Task: estimate the HSE06 result for Pd8As2P (space group No. 12).
Answer: average DOS within approximately ±0.4 eV of the Fermi level 0.249 states/eV per atom

Q: What does r2SCAN give for a thin film exposing the (110) face of Co2ZnSi (cobalt zinc silicide) (about 11 Å thick (on the ordered crystal's own axes), with Ir for the outermost Co)?
A: The average DOS within approximately ±0.2 eV of the Fermi level is 0.494 states/eV per atom.

Q: What does PBEsol give for In4Ga2N3As3 (space group No. 156)?
A: The average DOS within approximately ±0.4 eV of the Fermi level is 0.155 states/eV per atom.

Q: What does PBEsol give for the (101) surface of Sr2Pd (space group I4/mcm) (12.7 Å film)?
A: The E_surf is 0.5 J/m².

Q: What does HSEsol give for sulfur replacing nitrogen (next to 6 Ta) in Ta3MoN2 (tantalum molybdenum nitride) (space group No. 156) (1 in 8)?
A: The average DOS within approximately ±0.4 eV of the Fermi level is 0.440 states/eV per atom.

Q: What does r2SCAN give for Bi (space group P63/mmc) (remark: doubtful: the k-mesh, or the interpolation on it, may be too coarse)?
A: The average DOS within approximately ±0.2 eV of the Fermi level is 0.423 states/eV per atom and the average v_F is 2.631 10⁵ m/s.

Task: estimate the M06-HF result for chalcopyrite CuGaTe2 (space group No. 122).
Answer: median photon energy of the optical transitions 10.23 eV

Q: What does r2SCAN give for the (110) surface plane of Ti-V-Ga compound Ti4VGa5 (space group No. 123) (3.9 Å film) (remark: doubtful: the cells may be in different spin or electronic states, so their differences needn't come from the stated change)?
A: The E_surf is 1.5 J/m².

Q: What does PBEsol give for zinc replacing cobalt in CoSi4 (cobalt silicide) (space group No. 139) (1 in 5)?
A: The ΔE_sub is 3.9 eV.

Task: estimate the r²SCAN+SOC result for the (0001) surface of VRu3 (space group P63/mmc) (6.3 Å film).
Answer: calculated electronic band gap 0.0 eV

Q: What does PBEsol give for the (101) surface plane of Li4IrO4 (lithium iridium oxide) (space group No. 87) (9.8 Å film) (remark: not the ground state; doubtful: two programs disagree under PBEsol)?
A: The net spin moment is 0.3 Bohr magnetons per atom.

Task: estimate the PBEsol result for the (11-20) surface of RuRh2Co (space group R-3m) (4.0 Å film).
Answer: average DOS within approximately ±0.2 eV of the Fermi level 1.597 states/eV per atom, DOS spin polarization near E_F -9.04 % and largest local magnetic moment (spin contribution) 1.911 μB

Q: What does PET-OMAD-S (machine-learned potential) give for a neutral Sr interstitial in Sr2Pd4SnSb3 (space group P-4m2) (30-atom cell, from the pure elements)?
A: The ΔE_f is 2.2 eV.

Q: What does LDA give for CsRbPdSe2 (space group Imm2) (remark: doubtful: it includes the strain energy of another functional's geometry)?
A: The E_f is -0.9 eV atom⁻¹.

Q: What does PBEsol give for the Ta-Pd compound Ta8Pd (space group No. 139) (remark: without LO-TO splitting)?
A: The maximum zone-center phonon frequency (no LO-TO splitting) is 177 cm-1.

Task: estimate the LDA result for silicon replacing arsenic in CaCu2As2 (calcium copper arsenide) (space group No. 164) (1 in 18) (remark: doubtful: it includes the strain energy of another functional's geometry).
Answer: ΔE_sub 0.9 eV

Task: estimate the HISS result for the (100) surface plane of Pb3SnSe4 (lead tin selenide) (space group No. 139) (15.2 Å film).
Answer: calculated lowest direct bandgap 0.800 eV

Task: estimate the r²SCAN+D3(BJ) result for a neutral gallium monovacancy in Hf4GaN2 (hafnium gallium nitride) (space group No. 11) (28-atom cell, from the pure elements) (remark: doubtful: it includes the strain energy of another functional's geometry).
Answer: ΔE_f 2.2 eV

Task: estimate the PET-OMAD-S (machine-learned potential) result for a neutral zinc monovacancy in Y-Zn-Ga compound YZnGa5 (space group No. 123) (28-atom cell, from the pure elements).
Answer: ΔE_f 0.0 eV

Q: What does r2SCAN give for LaRh2SbAs (100) (space group No. 129) (6.6 Å film)?
A: The calculated electronic band gap is 0.0 eV.

Task: estimate the HSE06 result for mercury replacing aluminum (site 3 of 3) in Fe-Co-Al compound FeCo6Al5 (space group No. 12) (1 in 15) (remark: doubtful: it includes the strain energy of another functional's geometry).
Answer: ΔE_sub 2.5 eV

Task: estimate the HSE06 result for the (110) surface plane of V-W-Rh compound V2WRh (space group No. 123) (8.6 Å film) (remark: doubtful: it includes the strain energy of another functional's geometry).
Answer: E_surf 2.7 J/m²

Q: What does SOGGA give for MgPd3O6 (magnesium palladium oxide) (space group No. 65)?
A: The calculated width of the largest electronic gap close to E_F is 0.335 eV and the calculated energy gap between occupied and unoccupied states is 0.335 eV.

Task: estimate the MACE-MPA-0 (machine-learned potential) result for K substituting for Sr (7-fold site) in Sr4HgPb2 (space group R-3m) (1 in 16).
Answer: ΔE_sub 0.8 eV

Experimentally, undoped Cu2SiS3 (Cc) has a band gap of 2.56 eV (powder).
Q: What does r2SCAN give for boron replacing silicon in monoclinic Cu2SiS3 (space group No. 9) (1 in 6)?
A: The calculated width of the largest electronic gap close to E_F is 1.767 eV and the calculated energy gap between occupied and unoccupied states is 0.000 eV.

Q: What does HSE06 give for neutral fluorine in an interstitial position in ferroelectric LiNbO3 (space group No. 161) (40-atom cell)?
A: The calculated energy gap between occupied and unoccupied states is 2.629 eV, the total magnetic moment per cell is 1 μB and the largest local magnetic moment (spin contribution) is 0.486 μB.

Task: estimate the LDA result for a neutral antimony antisite on the aluminum site (next to 1 As and 3 Sb) in ordered In0.25Al0.75As0.5Sb0.5 (space group No. 160) (32-atom cell, from the pure elements) (remark: doubtful: it includes the strain energy of another functional's geometry).
Answer: ΔE_f 1.9 eV

In the lab, undoped NiMoO4 (P2/c) shows a band gap of 1.7 eV (polycrystal, 295 K, optical reflectance edge).
Q: What does r²SCAN+rVV10 give for hafnium replacing molybdenum in wolframite-type NiMoO4 (1 in 4) (remark: not the ground state)?
A: The calculated width of the largest electronic gap close to E_F is 0.213 eV and the calculated energy gap between occupied and unoccupied states is 0.000 eV.

Q: What does HSE06 give for Na3Sr3Sb2Bi (10-10) (space group No. 189) (21.3 Å film)?
A: The E_surf is 0.6 J/m².

Task: estimate the LDA result for a two-dimensional crystal of Tl2ZrBr6 (thallium zirconium bromide) (space group No. 148) (1 layer).
Answer: EA 4.3 eV

Task: estimate the rev-vdW-DF2 result for the Mg-Hf-Pt compound Mg2Hf2Pt3 (space group No. 8).
Answer: average DOS within approximately ±0.4 eV of the Fermi level 0.376 states/eV per atom

Task: estimate the rVV10 result for Ge2SbS3 (space group No. 11).
Answer: compression modulus 23 GPa